tetragonal GeSi5 in I-4m2 was studied in WC, where its formation energy equals 0.01 eV/atom.
Within DFT-PBEsol, Ni2Ag3Cu2Ga in Pmmm (remark: doubtful: it includes the strain energy of another functional's geometry) is found to have a formation energy of 0.04 eV/atom.
Within PBE+D3(BJ), tetragonal PbSnO2Se in I4mm is found to have a formation energy of -0.87 eV/atom.
tetragonal SnSi7Ge8 in P-4m2 was studied in PW91, where its formation energy equals 0.06 eV/atom.
Within PET-MAD-S 1.6 (machine-learned potential), orthorhombic ZnCd2F2Br4 in Pmmm is found to have a formation energy of -1.43 eV/atom.
When Si3N4 (P31c) is measured, the formation enthalpy is -828.7 kJ/mol (powder, 298.15 K, fluorine combustion calorimetry). alpha-silicon nitride was studied in DFT (LDA), where its formation energy equals -1.48 eV/atom.
Ag5FCl4 in I4/mmm was studied in DFT-PBEsol, where its formation energy equals -0.48 eV/atom.
Within DFT-r2SCAN, trigonal Au2BiGaO4 (gold bismuth gallium oxide) in P-3m1 is found to have a formation energy of -0.89 eV/atom.
orthorhombic Ga2B2N3P in Pmm2 was studied in DFT (LDA) (remark: doubtful: it includes the strain energy of another functional's geometry), where its formation energy equals 0.00 eV/atom.
Within DFT-PBE, Hg2PbP2 in Cmcm (remark: doubtful: it includes the strain energy of another functional's geometry) is found to have a formation energy of 0.12 eV/atom.
In the lab, CdS (α, wurtzite, P63mc) shows a formation enthalpy of -34.5 kcal/mol, or -0.748 eV/atom (298 K). Within MACE-MPA-0 (machine-learned potential), hexagonal cadmium sulfide in P-6m2 (remark: doubtful: it includes the strain energy of another functional's geometry) is found to have a formation energy of -0.36 eV/atom.
Experimentally, V2C (phase not stated) has a formation enthalpy of -147.28 kJ/mol (298 K). Within DFT-PBEsol, V2C in Fd-3m is found to have a formation energy of -0.43 eV/atom.